Computed values

Q: What does r²SCAN give for a neutral W vacancy in TiNbWN3 (P-6, No. 174) (calculated in a cell of 36 atoms) (remark: doubtful: the average over energy may be far from the value at the Fermi level itself, and can even change the other way)?
A: The density of electronic states g(E) within roughly 0.4 eV on either side of the Fermi level is 0.169 states/eV per atom.

Task: estimate the BEEF-vdW result for NiAg8(110) (I4/mmm, No. 139) (film thickness 18.0 Å).
Answer: E_vac − EF 4.5 eV

Task: estimate the optB88-vdW result for PuSb (Fm-3m).
Answer: magnetization M 2.5 μB/atom
In the lab, PuSb (Fm-3m) shows a saturation moment per atom of 0.335 μB (magnetization along the easy [100] axis).

Q: What does GGA-PBEsol give for a W-on-Ti substitution in HfTiCu2Ge4 (P4mm, No. 99) (substituted fraction x = 1/4)?
A: The density of electronic states g(E) within roughly 0.4 eV on either side of the Fermi level is 0.316 states/eV per atom.

Task: estimate the EAM (force field) result for Al2Mo5 (R-3m).
Answer: second-order elastic constant C44 70.72 GPa, highest Γ-point phonon frequency of the simulation cell 275.6 cm-1, Hill-averaged Poisson ratio 0.309, isotropic aggregate VP 5.837 km/s, polycrystalline transverse sound velocity 3.067 km/s and Debye characteristic temperature from elastic data 404.0 K

Q: What does MS0 give for Cd3NiAu2 (P4/mmm, No. 123)?
A: The density of electronic states g(E) within roughly 0.4 eV on either side of the Fermi level is 0.388 states/eV per atom.

Q: What does vdW-DF2 give for γ-H4NBr (P4/nmm, No. 129)?
A: The compression modulus is 15 GPa.
As measured, H4NBr (cubic, Pm-3m) has a bulk modulus of 16.2 GPa (single crystal, 250 K).

Task: estimate the HISS result for Y2PdAg(110) (P4/mmm, No. 123) (film thickness 19.8 Å) (remark: doubtful).
Answer: density of electronic states g(E) within roughly 0.2 eV on either side of the Fermi level 0.559 states/eV per atom

Task: estimate the HSE result for monoclinic GeO2(001) (film thickness 9.6 Å).
Answer: specific surface energy 1.2 J m⁻²

Q: What does MACE-MPA-0 (machine-learned potential) give for Zr3NO (R-3) (remark: without LO-TO splitting)?
A: The maximum zone-center phonon frequency (no LO-TO splitting) is 495 cm-1.

Q: What does PBEsol+SOC give for neutral Cd on the P site in Pt5CdP (P4/mmm, No. 123) (28-atom cell, μi = μi(pure element)) (remark: doubtful: it includes the strain energy of another functional's geometry)?
A: The E_form is 3.4 eV.

Task: estimate the HISS result for a Hg-on-Al substitution (site 1 of 2) in Ta2Ru5Al3 (P-1, No. 2) (substituted fraction x = 1/9).
Answer: density of electronic states g(E) within roughly 0.4 eV on either side of the Fermi level 0.293 states/eV per atom